Simulation summary

* InP: DFT (PBEsol) (remark: without LO-TO splitting) highest zone-center phonon frequency 296 cm⁻¹ [experiment: highest zone-centre phonon 306.9 cm⁻¹ (zinc blende (B3), confocal micro-Raman)]